Calculated properties

ordered Ni<sub>3</sub>Ga<sub>0.5</sub>Al<sub>0.5</sub> in P4/mmm, at 3 GPa by PBEsol -> net magnetic moment 0.17 μB/atom
VPF in Cmmm by HSE06 (remark: not the ground state) -> net magnetic moment 0.42 μB/atom
Na<sub>2</sub>OsCl<sub>3</sub>Br<sub>3</sub> in Fmm2 by PBE -> net magnetic moment 0.22 μB/atom
VPtSe2Te2 in Pm by HSE06 -> net magnetic moment 0.17 μB/atom
RbV<sub>3</sub>P<sub>5</sub>O<sub>19</sub> in P1 by PBE+U -> net magnetic moment 0.04 μB/atom
L10 PtCo in P4/mmm by PBEsol (remark: not the ground state) -> net magnetic moment 0.00 μB/atom; vs experimental value: net moment = 1.2 μB/atom
VS2 in Imma by PBEsol -> net magnetic moment 0.33 μB/atom
Fe4Ni in Fmmm, -1.5% biaxial strain in the (001) plane, other dimensions held by LDA -> net magnetic moment 1.63 μB/atom; vs experimental value: unstrained Fe0.8Ni0.2 (alloy): saturation moment per atom = 2.22 μB
Zn<sub>2</sub>Ni<sub>3</sub>O<sub>5</sub> in R-3m, spins ferromagnetic by LAK -> net magnetic moment 0.60 μB/atom
TiCo2Al in P4/mmm, +2% biaxial strain in the (001) plane by PBEsol -> net magnetic moment 0.00 μB/atom; vs experimental value: unstrained TiCo2Al (L2_1 Heusler, Fm-3m): saturation moment per atom = 0.185 μB
Ti<sub>3</sub>Co<sub>3</sub>GeSi<sub>2</sub> in P-62m by PBE -> net magnetic moment 0.02 μB/atom
MnPdTe<sub>2</sub> in P-3m1, -1.5% uniaxial strain along [0001], other dimensions held by PBE -> net magnetic moment 0.86 μB/atom